First-principles data

| Formula | Space group | Case | Method | Remark | Result | experiment |
|---|---|---|---|---|---|---|
| ZnHgSn2O6 | R3 | - | SevenNet-l3i5+D3(BJ) (machine-learned potential) | without LO-TO splitting | ω_max(Γ) 664 cm⁻¹ | - |
| SO3 | P21/c | +2% biaxial strain in the (010) plane | r²SCAN+D3(BJ) | - | longest O–X distance (X = first-shell neighbor) 1.631 Å; perpendicular strain ε⊥ along the (010) normal -0.240 % | - |
| CaCdTe2 | P4/mmm, #123 | - | DFT (LDA) | - | heat of formation -0.96 eV/atom | - |
| FeAsS | P21/c | at 4.5 GPa | DFT-PBEsol | - | cell volume per atom 13.5 Å³ per atom | FeAsS (P21/c) at ambient pressure: volume = 14.62 Å³/atom (diffraction) |
| CdSnS2 | P63mc | - | rVV10 | - | elastic stiffness coefficient c13 22.60 GPa; elastic stiffness coefficient c33 79.38 GPa; elastic stiffness coefficient c44 6.16 GPa; ν_VRH 0.383; speed of sound (longitudinal, polycrystalline) 3.336 km/s; polycrystalline shear wave velocity 1.454 km/s | - |
| Cr3V | Immm, #71 | - | r²SCAN+rVV10 | - | computed band gap 0.00 eV | - |
| PtVS2Se2 | P3m1, #156 | - | PBEsol+DMFT | - | maximum dynamically screened moment of a d shell in the paramagnetic state 1.033 μ_B; largest equal-time local magnetic moment of any d shell 2.012 μ_B; quasiparticle mass enhancement 1/Z 1.900 | - |
| ScGa2AlN4 | I-4 | - | M06-HF | - | computed smallest direct gap 9.793 eV | - |
| ordered BaGaAlSe1.5S2.5 | P1, #1 | - | DFT-r2SCAN | - | heat of formation -1.51 eV/atom | - |
| Ti3S5Se | R3, #146 | - | rVV10 | - | elastic stiffness coefficient c33 44.08 GPa; elastic stiffness coefficient c44 12.49 GPa; ν_VRH 0.237 | - |
| SnRhSr | P4/nmm, #129 | - | DFT-PBEsol | without LO-TO splitting | ω_max(Γ) 195 cm⁻¹ | - |
| InTlK2Cl8 | I-4, #82 | at 2 GPa | DFT-r2SCAN | - | volume change -9.600 % | - |
| ordered In1.5Al0.5S3 | Cm, #8 | at 4 GPa | HSE06+D3 | - | lowest zone-center optical phonon frequency (negative if imaginary) -41.42 cm⁻¹ | - |
| AlSCl | P3m1, #156 | +0.5% uniaxial strain along [1-100] | DFT (LDA) | - | lowest zone-center optical phonon frequency (negative if imaginary) 69.09 cm⁻¹ | - |
| Cu6AlRh | P4/mmm, #123 | - | DFT-PBEsol | - | Voigt–Reuss–Hill shear modulus 58.86 GPa; modulus of elasticity (Hill average) 158.6 GPa; elastic stiffness coefficient c11 228.9 GPa; elastic stiffness coefficient c12 124.7 GPa; elastic stiffness coefficient c13 162.6 GPa; elastic stiffness coefficient c33 197.0 GPa | - |
| CsCl-type cobalt monosilicide | Pm-3m, #221 | -0.5% uniaxial strain along [001] | DFT-HSE06 | - | magnetic moment per atom 0.47 μ_B/atom | - |